Simulation summary

When monoclinic lutetium hafnate in C2/m (at the lattice parameters of La₂Hf₂O₇) is calculated with DD-r2SCANH, the calculated band gap is 6.65 eV. We ran r2SCAN+D3(BJ) on 1T-vanadium diselenide (under biaxial strain of +1.6% in the (0001) plane, other dimensions fixed) and found that its calculated band gap is 0.00 eV. When trigonal ZrVN in P3m1 is calculated with PBEsol, the calculated band gap is 0.00 eV. When 1T-tantalum disulfide in P3̄m1 (+2.4% (0001) biaxial strain) is calculated with LDA, the calculated band gap is 0.00 eV. We ran evGW0@r2SCAN on CsYTl2I6 in R3 and found that its calculated band gap is 5.06 eV. When monoclinic Cu₂SiS₃ (under uniaxial strain of +3.6% in the [001] direction, other dimensions fixed) is calculated with r2SCAN, the calculated band gap is 1.23 eV. In experiments on unstrained Cu2SiS3 (Cc), the band gap is 2.56 eV (powder). We ran LDA on cubic Cs₂RbIrO₆ in Fm3̄m and found that its calculated band gap is 0.57 eV. When rhombohedral SnGeS₃ in R3̄ is calculated with LDA (remark: doubtful: the gap is so narrow that the bands may be crossed or inverted), the calculated band gap is 0.13 eV. In the lab, SnGeS3 (P21/c) shows a band gap of 2.23 eV. We ran DD-PBE0 on Al2AsSb in P-4m2 (-0.5% uniaxial strain along [110]) and found that its calculated band gap is 1.13 eV. We ran HSE06 on rhombohedral Al₄PAs₂Sb in R3m and found that its calculated band gap is 1.07 eV. We ran MS-PBEl on BaRh2In in R-3m and found that its calculated band gap is 0.00 eV. We ran HISS on orthorhombic YAl₂N₃ in Cmc2₁ and found that its calculated band gap is 3.99 eV.